- TiZr3N (space group C2/m): GGA-PBEsol average volume per atom 17.7 Å^3/atom
- Ta5Cu (space group P-1): r²SCAN average volume per atom 17.1 Å^3/atom
- Zn2Si2As3P (space group C2): HSE average volume per atom 20.9 Å^3/atom
- PtPdZr2Ge2 (space group Pmc2_1): GGA-PBEsol average volume per atom 16.7 Å^3/atom
- ScSbSe3 (space group P21/m): BEEF-vdW average volume per atom 28.6 Å^3/atom
- As2O3 (space group C2): SevenNet-l3i5+D3(BJ) (machine-learned potential) average volume per atom 17.4 Å^3/atom [experiment: As2O3 (P21/c): volume 15.30 Å³/atom (diffraction)]
- Sn3Mn2O8 (space group C2/m): HSE average volume per atom 13.0 Å^3/atom
- Sc3SeS2 (space group C2/m): r²SCAN average volume per atom 18.7 Å^3/atom
- Co4SrGe6 (space group I-42m): r²SCAN average volume per atom 15.5 Å^3/atom
- WPt8 (space group I4/mmm): EAM (force field) average volume per atom 15.3 Å^3/atom
- BaCdCr2O8 (space group I-4m2): HSE average volume per atom 15.5 Å^3/atom
- AuIrHf4Si4 (space group P4/m): MACE-MPA-0 (machine-learned potential) average volume per atom 16.5 Å^3/atom